Within PBE+D3, hexagonal lutetium disilicide (+0.5% biaxial strain in the (0001) plane) is found to have a DOS within ~0.2 eV of E_F of 0.538 states/eV per atom, an average Fermi velocity of 6.990 10⁵ m/s, an E(ε) − E(0) of 0.268 meV per atom and an average in-plane stress (tensile positive) of 0.877 GPa.
V3WO8 [Cmmm] was studied in rev-vdW-DF2+U, where its net magnetic moment μ equals 0.42 μB/atom.
Al4PAs2Sb [Pmm2] (+1.6% uniaxial strain along [100]) was studied in HSE06@PBE, where its calculated energy band gap equals 1.38 eV.
Experiment gives unstrained Rb2MnTe2 (Ibam) a volume of 39.08 Å³/atom (diffraction). Rb2MnTe2 [Ibam] (-2.25% biaxial strain in the (001) plane) was studied in PBEsol, where its atomic volume equals 37.1 Å³ per atom.
Within PBE0@PBE, Ge4S2SeTe [Pm] is found to have a calculated direct band gap of 1.634 eV.
Measurements on Nb3Al (Pm-3n) find a = 5.187 Å (experimental column of Table I) and a density of 7.2 g/cm³. Within PBE, A15 Nb3Al [Pm-3n] is found to have a cell parameter a of 5.194 Å, a crystallographic density D_x of 7.244 g/cc and an average nearest-neighbor distance of 2.674 Å.
VTi [Cmmm] (on the lattice of TiNb) was studied in SevenNet-l3i5 (machine-learned potential), where its lowest Γ-point phonon frequency excluding acoustic modes (imaginary reported as negative) equals 73.13 cm⁻¹.
Within optB86b-vdW, NbLiNCl [P-6m2] is found to have a DOS within ~0.2 eV of E_F of 0.548 states/eV per atom.
cobalt(II) telluride [P63/mmc] (-1.5% biaxial strain in the (0001) plane) was studied in PBE (remark: without LO-TO splitting), where its ω_max(Γ) equals 216 cm⁻¹.
Ni3PtSi4 [R3] (-1.5% biaxial strain in the (0001) plane) was studied in PBEsol, where its out-of-plane strain ε_⊥ for the (0001) orientation equals 2.057 %.
Within PBE, MgY2Te4 [P-6m2] is found to have a lowest Γ-point phonon frequency excluding acoustic modes (imaginary reported as negative) of 30.05 cm⁻¹.
Ti5TaC4Si2 [P-3m1] was studied in LDA, where its DOS within ~0.4 eV of E_F equals 0.306 states/eV per atom.
Experiment gives Sn (Fd-3m) a C11 of 69 GPa (semiconducting form), a C12 of 29.3 GPa (semiconducting form) and a C44 of 36.2 GPa (inelastic neutron scattering). Experiment gives Sn (I41/amd) a shear modulus of 18 GPa. Experiment gives Sn (tetragonal, I41/amd) a Poisson's ratio of 0.33 (298 K). Experiment gives Sn (β, I41/amd) a Young's modulus of 49.9 GPa (293 K). Within PBEsol, α-tin is found to have a VRH shear modulus G of 22.51 GPa, an E_Hill of 57.40 GPa, an elastic modulus C11 of 63.57 GPa, an elastic modulus C12 of 32.08 GPa, an elastic modulus C44 of 28.59 GPa and a Poisson's ratio (Voigt–Reuss–Hill average) of 0.275.
Within r2SCAN+rVV10, Al2NP [P-6m2] is found to have an average electron effective mass of 0.18 m₀.
NbVS4 [P-6m2] was studied in rVV10, where its net magnetic moment μ equals 0.19 μB/atom.
Within PBE, AlGa6N2As5 [Cm] is found to have a crystallographic density D_x of 5.125 g/cc, an average nearest-neighbor distance of 2.215 Å, a cell parameter a of 16.46 Å, a lattice parameter b of 3.853 Å, a lattice constant c of 9.271 Å and a lattice parameter β (conventional cell) of 110.8 deg.